Calculated properties

Formula & Space group & Case & Functional & Remark & Result & lab value \\
\hline
rhombohedral ordered CdSn0.5Si0.5O3 & R3, rhombohedral & - & r²SCAN+D3(BJ) & doubtful & orientationally averaged effective hole mass (harmonic average) 2.442 m₀ & - \\
orthorhombic ordered Ta0.5Nb1.5CN & Pmm2, orthorhombic & under biaxial strain of +1.5% in the (001) plane & LAK & - & DOS within ~0.2 eV of EF 0.550 states/eV per atom & - \\
rutile titania & - & under biaxial strain of -1.5% in the (001) plane & Buckingham (force field) & - & strain-induced change in total energy 6.684 meV/atom; mean in-plane normal stress in the tension-positive convention -7.202 GPa & - \\
orthorhombic ZrHf2Y & Pmm2, orthorhombic & - & WC & - & formation enthalpy 0.09 eV per atom & - \\
Co2NiIn & I4/mmm & +1.2% biaxial strain in the (001) plane & rVV10 & - & net spin moment 0.77 Bohr magnetons per atom & - \\
PbZrO3 & Amm2 & - & HSE06@PBE & - & calculated min. direct gap 3.958 eV & - \\
hexagonal tungsten phosphide & P6_3/mmc, hexagonal & at 2.5 GPa, starting from the NiAs-type structure & DFT (PBEsol) & - & density 12.62 g/cm^3; nearest-neighbor distance averaged over all atoms 2.443 Å; shortest W nearest-neighbor distance 2.443 Å & WP (MnP type, Pnma) at ambient pressure: density = 12.06 g/cm³ (direct density measurement) \\
rhombohedral ordered In0.2Ga0.8As & R3m, rhombohedral & at p = 4 GPa & DFT (PBEsol) & doubtful: the gap is so narrow that the bands may be inverted & orientationally averaged effective hole mass (harmonic average) 0.079 m₀ & - \\
Sb2SeTe2 & - & 2D form & DFT (PBEsol) & - & lowest optical-branch frequency at the BZ center (negative for an imaginary mode) 50.53 cm^-1 & - \\
Pb5C3Ge2 & R3m & - & DFT (PBEsol) & - & formation enthalpy 1.09 eV per atom & - \\
hexagonal Ta5Si3 & P63/mcm & - & DFT (PBEsol) & doubtful: the average over energy may be far from the value at the Fermi level itself, and can even change the other way & DOS within ~0.4 eV of EF 0.620 states/eV per atom & - \\
SnZr3S8 & - & 2D form & GFN1-xTB (tight binding) & - & calculated band gap Eg 0.53 eV & - \\
Ga4AlSb5 & I-4 & - & DFT (PBEsol) & - & nearest-neighbor distance averaged over all atoms 2.650 Å; unit-cell edge length a 9.686 Å; unit-cell parameter c 6.125 Å; average Sb-site bond length (4 nearest neighbors) 2.652 Å & - \\
MnP-type NiSi & Pnma & -0.8% biaxial strain in the (010) plane & DFT-LDA & - & DOS within ~0.2 eV of EF 0.237 states/eV per atom; mean in-plane normal stress in the tension-positive convention -1.577 GPa & - \\
orthorhombic ordered Si0.5Ge0.5 & Ama2, orthorhombic & -0.8% uniaxial deformation along [100] & Tersoff (force field) & - & volume 21.2 Å³ per atom & - \\
orthorhombic CoSr3Sb2O9 & Immm, orthorhombic & - & PBE+U & - & formation enthalpy -2.44 eV per atom & - \\
Ag2ClBr & R-3m & +3% biaxial strain in the (0001) plane & revPBE+D3(BJ) & - & volume 22.3 Å³ per atom & - \\
hcp technetium & - & -1.2% uniaxial deformation along [1-100] & DFT (PBE) & - & calculated band gap Eg 0.00 eV & unstrained Tc (P63/mmc): band gap = 0 eV (a metal, no gap) \\
tetragonal Hf3Sr4O10 & I4/mmm, tetragonal & - & DFT (PBEsol) & - & volume 14.3 Å³ per atom & - \\
monoclinic Pd7Pt7Li2 & Cm, monoclinic & - & DFT (PBE) & - & shortest Li nearest-neighbour distance 2.755 Å; longest Li bond length in the first coordination shell 2.802 Å & - \\
h-boron nitride & P6_3/mmc, hexagonal & shear strain of +1.5% between the [11-20] and [1-100] directions & rev-vdW-DF2 & - & calculated min. direct gap 3.517 eV & BN (hexagonal (layered), P63/mmc): smallest direct gap = 6.42 eV (film, 300 K, photocurrent excitation spectroscopy) \\
tetragonal InSc2YN4 & I-4m2, tetragonal & +2% equibiaxial strain in (001), other strain components zero & DFT (PBE) & without LO-TO splitting & maximum zone-center phonon frequency (no LO-TO splitting) 490 cm^-1 & - \\
rhombohedral ordered GaP0.4As0.4Sb0.2 & R3m, rhombohedral & - & r2SCAN meta-GGA & doubtful: it includes the strain energy of another functional's geometry & formation enthalpy -0.38 eV per atom & - \\
monoclinic AlGa2Sb3 & Cm, monoclinic & - & DFT (PBEsol) & - & volume 28.8 Å³ per atom & - \\